* rutile FeF2 [#136]: PBE0 calculated band gap 4.37 eV
* orthorhombic ordered GaSn0.5Ge0.5S3 [#43], on the r2SCAN+rVV10 structure: DD-RSH-CAM with spin-orbit coupling calculated band gap 2.63 eV
* δ-TiH2 [Fm-3m]: r2SCAN0 magnetic moment 0.10 μB/atom
* orthorhombic cesium terbium cadmium selenide CsTbCdSe3 [#63]: PBE0 (remark: 4f levels left out) calculated band gap 3.72 eV [expt.: band gap = 2.67 eV (single crystal, (010) face)]
* orthorhombic Sr2(VO)3(SeO3)5 [#62]: SCAN (remark: in its own antiferromagnetic order) magnetic moment 0.00 μB/atom
* monazite EuPO4: revPBE+D3 bulk modulus 99 GPa [expt.: bulk modulus = 127 GPa (polycrystal)]
* almandine (Fe3Al2Si3O12): AM05 lattice constant a 11.503 Å [expt.: a = 11.52 Å (almandine)]
* cubic CdF2: r2SCANh calculated least direct gap 5.39 eV [expt.: smallest direct gap = 8.4 eV]
* cubic palladium hydride PdH [#225]: OFR2 elastic constant C33 222 GPa, elastic constant C44 61.2 GPa, elastic constant C66 61.2 GPa
* α-LiFePO4: BLYP (remark: of the electrons alone, at long wavelengths) refractive index 1.93, birefringence 0.135 [expt.: refractive index = 1.7 (triphylite, at 589 nm, greatest principal value), size of the birefringence = 0.007 (triphylite, at 589 nm)]
* rhombohedral B4C: revPBE bulk modulus 220 GPa [expt.: bulk modulus = 255 GPa]
* α-SnSe [#62]: B3LYP calculated least direct gap 2.40 eV [expt.: smallest direct gap = 1.2 eV (orthorhombic, 300 K)]